Formula & Space group & Case & experiment & Method & Remark & Result \\
\hline
Ti4O & Pm-3m & on the lattice of Zr4O & - & TM & - & N(E) within ~0.2 eV of EF 0.948 states/eV per atom \\
S2SeTeZr2 & P3m1 & +1% biaxial strain in the (0001) plane & - & r²SCAN+D3(BJ) & - & calculated bandgap energy 0.00 eV \\
Ga2Al2N3P & P3m1 & - & - & SevenNet-l3i5 (machine-learned potential) & - & elastic stiffness coefficient c44 26.52 GPa; Voigt-Reuss-Hill Poisson ratio ν_VRH 0.358; theoretical Vickers hardness (Hv, empirical model) 5.923 GPa; isotropic aggregate VP 6.381 km s⁻¹; polycrystalline shear wave velocity 3.003 km s⁻¹; Debye characteristic temperature from elastic data 431.2 K \\
Ru & R-3m & - & - & PET-OMat-S (machine-learned potential) & without LO-TO splitting & highest-frequency Γ mode without LO–TO splitting 247 cm⁻¹ \\
LiSn & P2/m & - & - & rev-vdW-DF2 & - & N(E) within ~0.4 eV of EF 0.288 states/eV per atom \\
Ga2BAs3 & I-4m2 & +1.5% biaxial strain in the (001) plane & - & r2SCAN & - & strain-induced change in total energy 4.272 meV per atom; avg. in-plane stress (+ = tension) 2.275 GPa \\
InPt2Sc & P4/mmm & - & - & PET-OMAD-S (machine-learned potential) & - & bulk modulus 143 GPa \\
PbS2Sn & R-3m & - & - & WC & - & atomic volume 25.2 Å³/atom \\
ZrS & I41md & - & ZrS (P4/nmm): volume = 19.88 Å³/atom (diffraction) & BLYP & - & atomic volume 18.9 Å³/atom \\
Ag2Hf & P4/nmm & - & - & HISS & without LO-TO splitting & highest-frequency Γ mode without LO–TO splitting 168 cm⁻¹ \\
Y4InZn & P4/mmm & - & - & r2SCAN & - & min. optical phonon freq. at Γ (imag. as negative) 63.69 cm⁻¹ \\
BeCa3O4 & I-42m & - & - & HSE06+BSE & - & Eb (lowest direct exciton) 0.624 eV; real part of the complex refractive index at 589 nm with excitonic effects 1.919 \\
TiPt2S5Se & P3m1 & - & - & TM & doubtful: it includes the strain energy of another functional's geometry & formation enthalpy -0.70 eV atom⁻¹ \\
MoTa10W & P-1 & - & - & EAM (force field) & - & atomic volume 17.6 Å³/atom \\
Mo3NbRu4 & P-6m2 & - & - & PBEsol+SOC & - & N(E) within ~0.2 eV of EF 0.962 states/eV per atom \\
RhSiSr & P4/nmm & - & - & r2SCAN & - & elastic stiffness coefficient c33 31.34 GPa; elastic stiffness coefficient c44 21.09 GPa; Voigt-Reuss-Hill Poisson ratio ν_VRH 0.188; isotropic aggregate VP 4.128 km s⁻¹; polycrystalline shear wave velocity 2.558 km s⁻¹; Debye characteristic temperature from elastic data 288.3 K \\
Al2PbS4 & I422 & - & - & optB88-vdW & - & elastic stiffness coefficient c13 20.96 GPa; elastic stiffness coefficient c33 117.3 GPa; elastic stiffness coefficient c44 22.66 GPa; Voigt-Reuss-Hill Poisson ratio ν_VRH 0.270; isotropic aggregate VP 4.248 km s⁻¹; polycrystalline shear wave velocity 2.385 km s⁻¹ \\
As2Ga3N & P3m1 & +2.4% biaxial strain in the (10-10) plane & - & LDA & without LO-TO splitting & highest-frequency Γ mode without LO–TO splitting 557 cm⁻¹ \\
AgGe2LaRu2 & P4mm & - & - & HSE06 & - & formation enthalpy -0.56 eV atom⁻¹ \\
NbCrN & P4/nmm & - & volume = 11.36 Å³/atom (diffraction) & r2SCAN & - & atomic volume 11.1 Å³/atom \\
MnP-type NiSi & Pnma & +1.5% uniaxial strain along [010] & - & PBEsol & - & electron-phonon coupling strength λ 0.190; mean free path of electrons at 300 K 16.73 nm \\
AsAuSr & P-6m2 & on the lattice of SrAuP & - & r2SCAN & - & calculated bandgap energy 0.00 eV \\
Sn2SiC & P3m1 & - & - & vdW-DF-cx & doubtful & N(E) within ~0.2 eV of EF 0.403 states/eV per atom \\
AlAsInP & Cm & - & - & HISS+SOC & - & calculated bandgap energy 2.23 eV \\